Computed values

Compound, Space group, System, Functional, Result, measured
zinc-blende ZnSe, F-43m, -0.75% biaxial strain in the (001) plane, DFT (PBE), electron effective mass 0.09 electron masses, unstrained ZnSe (F-43m): electron mass = 0.13 m_e
ZrTiNb2N4, I-4m2, -, PET-MAD-S 1.6 (machine-learned potential), volume 10.9 Å³ per atom, -
Zn3CdO4, Pm-3m, -, DFT (PBE), bulk modulus 153 GPa, -
wurtzite BN, -, at 10 GPa, MACE-MPA-0 (machine-learned potential), volume 5.7 Å³ per atom, BN (F-43m) at ambient pressure: volume = 5.91 Å³/atom (diffraction)